La$_{4}$Ti$_{2}$ReO$_{12}$ [R$\bar{3}$] was studied in r²SCAN+U, where its magnetic moment equals 0.0 μB per atom.
PrB$_{2}$O$_{4}$Cl [P$\bar{1}$] was studied in r²SCAN+rVV10 (remark: 4f moments left out), where its magnetic moment equals 0.0 μB per atom.
Within r2SCAN, HfTiMn4 [R3m] is found to have a magnetic moment of 0.7 μB per atom.
Within r2SCAN, Co2B [Pnma] is found to have a magnetic moment of 0.7 μB per atom. Experiment gives Co2B (I4/mcm) a saturation moment per atom of 0.5222 μB (single crystal, easy-axis spontaneous magnetization from Arrott-Belov plots).
MnAlO$_{3}$ [Pnma] was studied in HSE06 (remark: the magnetic order is undecided), where its magnetic moment equals 0.0 μB per atom.
NbCoGe [P4/nmm] was studied in PBEsol, where its magnetic moment equals 0.0 μB per atom.
Zn$_{9}$Fe$_{3}$N$_{8}$ [P$\bar{1}$] was studied in r2SCAN, where its magnetic moment equals 0.0 μB per atom.
Within r2SCAN, CaAg$_{2}$HfO$_{4}$ [C2/m] is found to have a magnetic moment of 0.0 μB per atom.